We ran PBEsol on a film with its surfaces parallel to the (110) planes of NiAl (thickness ~8 Å, Ge replacing the outermost Al atoms) and found that its density of states N(E) averaged over approximately E$_{F}$ ± 0.2 eV is 0.556 states/eV per atom.
When a neutral vacant Se site (next to 3 Ti) in TiSnSe$_{4}$ (space group P$\bar{3}$m1, trigonal) (24-atom supercell, elemental reference states) is calculated with LDA (remark: doubtful: it includes the strain energy of another functional's geometry), the formation energy E$_{f}$ is 2.57 eV.
When the (10$\bar{1}$0) facet of wurtzite MgTe (slab thickness = 12.0 Å) is calculated with HSE06@PBE, the conduction band minimum below the vacuum level is 3.12 eV.
When N substituting for C (next to 3 Si) in NbSiC2 (space group P3m1) (1 in 16) is calculated with r2SCAN, the energy of substitution is -1.30 eV.
When rock-salt PbSe (space group Fm$\bar{3}$m, cubic) is calculated with mBJ, the computed widest band gap in the vicinity of the Fermi level is 1.025 eV and the computed ε(lowest unoccupied) − ε(highest occupied) is 1.025 eV. As measured, it has a band gap of 0.26 eV (rocksalt, direct).
When PbTiO$_{3}$ (space group Amm2, orthorhombic) is calculated with PBE, the cell volume per atom is 13.1 Å3/atom. When PbTiO3 (P4mm) is measured, the volume is 12.66 Å³/atom (90 K, diffraction).
We ran PBEsol on neutral Cu at an interstitial site in HgZnSeTe (space group R3m, rhombohedral) (28-site supercell) and found that its computed ε(lowest unoccupied) − ε(highest occupied) is 0.000 eV.
We ran HSE06 on CdTe (space group P3m1, trigonal) and found that its computed widest band gap in the vicinity of the Fermi level is 1.662 eV and its computed ε(lowest unoccupied) − ε(highest occupied) is 1.662 eV. Measurements on CdTe (phase not stated) find a band gap of 1.5 eV (bulk crystal).
We ran PBEsol on neutral antisite Ge on the Si sublattice in Ge$_{3}$Si (space group R3m, rhombohedral) (28-site supercell) and found that its average outward displacement of the defect's nearest neighbors is 0.041 Å and its maximum host-atom displacement is 0.041 Å.
We ran LDA on Hf4AlGe (space group I422) (remark: doubtful: it includes the strain energy of another functional's geometry) and found that its mixing enthalpy with respect to I4/mcm Hf$_{2}$Ge and I4/mcm Hf$_{2}$Al is -19.68 meV atom⁻¹.
When In3GaP4 (space group P1) is calculated with PBE, the a-axis lattice constant is 4.122 Å, the lattice constant b is 7.150 Å, the c is 7.932 Å, the ρ$_{calc}$ is 4.469 g/cm³, the mean nearest-neighbour distance is 2.485 Å and the mean interatomic distance between gallium and its 4 nearest neighbouring atoms is 2.442 Å.
We ran PBEsol on a Ta substitutional on W in WAl$_{12}$ (space group Im$\bar{3}$, cubic) (substitution level 1/4) and found that its density of states N(E) averaged over approximately E$_{F}$ ± 0.4 eV is 0.372 states/eV per atom.
When a Zn substitutional on Al in FeSi-type PtAl (substitution level 1/16) is calculated with PBEsol (remark: doubtful), the density of states N(E) averaged over approximately E$_{F}$ ± 0.4 eV is 0.237 states/eV per atom.
When InAl$_{2}$Sb$_{3}$ (space group I$\bar{4}$m2, tetragonal) is calculated with WC, the computed direct band gap is 0.671 eV.
When Si substituting for As in ThCr2Si2-type BaRu2As2 (space group I4/mmm) (6.25% Si) is calculated with PBEsol, the a-axis lattice constant is 4.151 Å, the c is 11.96 Å, the average distance from the dopant site to its 4 nearest neighbors is 2.332 Å and the volumetric strain based on volume per atom is -0.372 %.
We ran PBEsol on a Ca substitutional on Sc (site 1 of 2) in Sc$_{4}$Y$_{3}$N$_{7}$ (space group C2/m, monoclinic) (substitution level 1/12) and found that its a-axis lattice constant is 10.93 Å, its lattice constant b is 3.304 Å, its c is 9.884 Å, its average distance from the dopant site to its 6 nearest neighbors is 2.408 Å and its volumetric strain based on volume per atom is 1.171 %.
When the (010) facet of Sb$_{4}$Se$_{3}$Te$_{3}$ (space group C2/m, monoclinic) (slab thickness = 4.2 Å) is calculated with LDA, the IP is 5.26 eV.
When the (11-20) surface of Si3C2Sn (space group P3m1) (7.0 Å film) is calculated with PBEsol (remark: doubtful: it includes the strain energy of another functional's geometry), the surface energy per unit area is 0.80 J m⁻².
When Cd5S4Se (space group Imm2) is calculated with PET-MAD-S 1.6 (machine-learned potential), the formation energy from the elements is -0.81 eV/atom.
We ran PBE0 on Li$_{3}$Bi (space group P6$_{3}$/mmc, hexagonal) and found that its computed widest band gap in the vicinity of the Fermi level is 1.417 eV and its computed ε(lowest unoccupied) − ε(highest occupied) is 1.417 eV. When Li3Bi (Fm-3m) is measured, the band gap is 0.7 eV (thermal gap).
We ran PBE on the (100) surface of B19 MoIr (space group Pmma) (8.9 Å film) and found that its surface energy per unit area is 2.50 J m⁻².
When In$_{3}$Ga$_{2}$N$_{2}$As$_{3}$ (space group Cm, monoclinic) is calculated with LAK, the computed energy gap is 0.00 eV.
When the (001) facet of In (space group Im$\bar{3}$m, cubic) (slab thickness = 9.3 Å) is calculated with r²SCAN+D4, the vacuum work function is 3.97 eV. Experimentally, In (I4/mmm) has a work function of 4.09 eV (polycrystal, photoelectric effect).
When PdSeS (space group Pca2$_{1}$, orthorhombic) is calculated with PBE (remark: doubtful: it includes the strain energy of another functional's geometry), the formation energy from the elements is -0.22 eV/atom.